[r2SCAN] W₂YCeN₆ (Cm): calculated band gap = 0.0 eV
[r2SCAN+U+rVV10] Pt₃Mn₂O₈ (C2/m): maximum atomic magnetic moment μ_max = 4.04 Bohr magnetons, magnetization = 0.00 T, E(lowest non-FM order) − E(FM) = -10 meV per magnetic atom
[DD-r2SCANH with spin-orbit coupling] SrAcCuH6 (Cm): bandgap difference (lowest direct − fundamental, DD-r2SCANH) = 0.26 eV
[r2SCAN] ordered In₀.₅Ga₀.₅Te (R3m): E_form = -0.4 eV atom⁻¹
[r2SCAN] SiP₂ON₄ (Pbam): E_form = -1.0 eV atom⁻¹
[r2SCAN+rVV10] GdBO₃ (gadolinium orthoborate) (P2₁) (remark: the magnetic order is undecided): maximum atomic magnetic moment μ_max = 6.86 Bohr magnetons, magnetization = 1.40 T, E(lowest non-FM order) − E(FM) = 0.0 meV per magnetic atom; vs measured: GdBO3 (C2/c): saturation moment per atom 1.32 μB (powder, 2 K, magnetisation saturated in 9 T)
[HSE06] BaGeTeO₆ (P312): calculated minimum direct energy gap = 5.19 eV
[r2SCAN] Tc₂NdSi₂ (I4/mmm): D_calc = 7.39 g/cm^3, DOS at the Fermi level = 0.819 per eV per atom
[r2SCAN+U] BeCr₂O₄ (beryllium chromite) (Pnma): E_form = -2.6 eV atom⁻¹
[a test of r2SCAN+rVV10's magnetic order (no splitting calculated)] BaMnF₄ (barium manganese tetrafluoride) (Cmc2₁): average altermagnetic spin splitting (HSE06) = 0.000 eV
[r2SCAN] CaB6 (Pm-3m), no spin: modulus of rigidity = 92 GPa, E = 231 GPa; vs measured: CaB6 (CaB6 type, Pm-3m): Young's modulus 452 GPa
[r2SCAN] TlHgSr (P6₃mc): total magnetic moment per atom = 0.0 μB per atom
[r2SCAN+rVV10] OsSBr₉ (P1): D_calc = 4.45 g/cm^3, cohesive energy of the solid = 2.38 eV atom⁻¹
[HSE06] BePO₃F (P31c): E_form = -2.6 eV atom⁻¹
[r2SCAN] Sr2FeRhO6 (R-3m): E_form = -2.0 eV atom⁻¹
[r2SCAN+rVV10] CsH (caesium hydride) (Cmcm): E_form = -0.3 eV atom⁻¹; vs measured: CsH (Fm-3m): formation enthalpy -54.2 kJ/mol (at 298 K, from a table of recommended values)